Computed values

cubic Ho₃AlC (Pm3̄m, #221); PBEsol, at 300 K with vibrations; PBEsol volume at 300 K including vibrational effects 22.26 Å^3/atom
orthorhombic silicon dibromide (Cmcm, #63); r2SCAN+D4; calculated density 3.10 g/cm^3
dolomite-type CaSn(BO₃)₂; r2SCAN meta-GGA; m*_DOS,e 0.73 mₑ; lightest principal electron mass 0.59 mₑ; heaviest principal electron mass 1.28 mₑ; energy of the next band above the CBM at the same k-point, relative to the CBM 2.81 eV; hole density-of-states effective mass 9.81 mₑ; hole effective mass in the lightest direction 2.48 mₑ
hexagonal KLiBeH₄ (P6₃, #173); r2SCAN meta-GGA; volume 12.4 Å^3/atom
orthorhombic K₂Au (Cmcm, #63); r2SCAN meta-GGA; smallest eigenvalue of the plasma frequency tensor 1.66 eV; solar absorptance of a flat surface 65 %; luminous transmittance in daylight (200 nm film) 15 %; ratio of the two largest principal plasma energies (smaller/larger) 0.87
hexagonal Ti₃AlB₄ (P6̄m2, #187); phonons alone in PBEsol, at 300 K; electronic mean free path ℓ at T = 300 K 12.8 nm
wurtzite cadmium telluride (P6₃mc, #186); r2SCAN+rVV10; formation enthalpy -0.51 eV atom⁻¹ [experimental value: CdTe (F-43m): formation enthalpy = -100 kJ/mol, or -0.5182 eV/atom (metal solution calorimetry)]
Ca3YbN (R3m); r2SCAN meta-GGA; calculated density 3.45 g/cm^3; cohesive energy Ec 3.10 eV atom⁻¹; DOS at EF 0.608 per eV per atom